DFT results

[r2SCAN] ordered Cd0.6Zn0.4S0.2Te0.8 (space group Cm), at 2 gigapascals: hole conductivity effective mass (directional harmonic mean) = 0.251 mₑ
[rev-vdW-DF2] δ-gallium selenide, under +3% shear between [1-100] and [11-20]: hole conductivity effective mass (directional harmonic mean) = 0.192 mₑ, strain energy per atom = 2.353 meV/atom, shearing stress (τ) = 1.014 GPa [lab value: GaSe (P63mc): hole mass 2.16 m_e (film, 1 layer, in the basal plane, room-temperature ARPES)]
[r2SCAN] In2AlN3 (space group P3m1): hole conductivity effective mass (directional harmonic mean) = 0.362 mₑ
[r2SCAN] AuAgRb2Cs2P2 (space group C2), under +3.6% shear between [010] and [100]: hole conductivity effective mass (directional harmonic mean) = 1.705 mₑ, strain energy per atom = 0.425 meV/atom, shearing stress (τ) = 0.111 GPa
[TASK] Cu2InBTe4 (space group I-4): hole conductivity effective mass (directional harmonic mean) = 0.241 mₑ
[PBEsol] Ni2PtPdTi4Si4 (space group Pm), using the Hf4PdPtNi2Si4 cell parameters: hole conductivity effective mass (directional harmonic mean) = 1.204 mₑ
[rev-vdW-DF2] C2H6Hg (space group P21/c) (remark: doubtful): hole conductivity effective mass (directional harmonic mean) = 2.126 mₑ
[r²SCAN+D3(BJ)] SnF4 (tin(IV) fluoride) (space group C2/c), at 4 gigapascals (remark: doubtful): hole conductivity effective mass (directional harmonic mean) = 2.604 mₑ
[r²SCAN+rVV10] OsF2I2 (space group Cmmm): hole conductivity effective mass (directional harmonic mean) = 0.708 mₑ
[r²SCAN+D3(BJ)] C4Br6 (space group C2/m) (remark: doubtful): hole conductivity effective mass (directional harmonic mean) = 1.768 mₑ
[r2SCAN] LaHfBiO6 (space group P312) (remark: doubtful): hole conductivity effective mass (directional harmonic mean) = 3.423 mₑ
[PBEsol] La3Cu3Bi4 (space group I-43d) (remark: doubtful: the gap is so narrow that the bands may be inverted): hole conductivity effective mass (directional harmonic mean) = 0.430 mₑ
[PBEsol] CdAl2O4 (cadmium aluminate) (space group Imma), under biaxial strain of +3% in the (001) plane: hole conductivity effective mass (directional harmonic mean) = 1.080 mₑ, strain energy per atom = 13.95 meV/atom, mean in-plane stress (negative in compression) = 6.728 GPa
[GLLB-SC] alpha-krypton difluoride (space group I4/mmm), at 1.5 gigapascals (remark: doubtful: the differences between the cells may be largely numerical noise or rounding): hole conductivity effective mass (directional harmonic mean) = 3.636 mₑ
[TASK] Au3VSSe3 (space group R3m): hole conductivity effective mass (directional harmonic mean) = 0.466 mₑ
[r²SCAN+D3(BJ)] C7H4BrNS (space group P21), at 3 GPa: hole conductivity effective mass (directional harmonic mean) = 2.141 mₑ
[r2SCAN] Li2BaSiO4 (space group I-42m), +2% biaxial strain in the (100) plane (remark: doubtful): hole conductivity effective mass (directional harmonic mean) = 1.299 mₑ
[r2SCAN] NiAs-type MgTe (space group P63/mmc), +2% uniaxial strain along [11-20]: hole conductivity effective mass (directional harmonic mean) = 0.339 mₑ, strain energy per atom = 2.055 meV/atom, uniaxial stress (tension positive) = 1.236 GPa
[LDA] HfScNO2 (space group I212121), under biaxial strain of -1% in the (001) plane: hole conductivity effective mass (directional harmonic mean) = 0.934 mₑ
[vdW-DF2] C2H4N2S2 (space group P21/c): hole conductivity effective mass (directional harmonic mean) = 1.609 mₑ
[rSCAN] GaS (space group R-3m), at 4 GPa: hole conductivity effective mass (directional harmonic mean) = 0.377 mₑ
[PBEsol] open-framework Si (Si24) (space group Cmcm), -0.8% uniaxial strain along [001]: hole conductivity effective mass (directional harmonic mean) = 0.296 mₑ, strain energy per atom = 0.542 meV/atom, uniaxial stress (tension positive) = -0.989 GPa [lab value: unstrained Si (Fd-3m): hole mass 0.49 m_e (300 K)]
[r2SCAN] ZnRb2Cl2Br2 (space group I4/mmm) (remark: doubtful): hole conductivity effective mass (directional harmonic mean) = 1.964 mₑ
[GLLB-SC] Mg3S2Se (space group P-4m2) (remark: doubtful): hole conductivity effective mass (directional harmonic mean) = 1.265 mₑ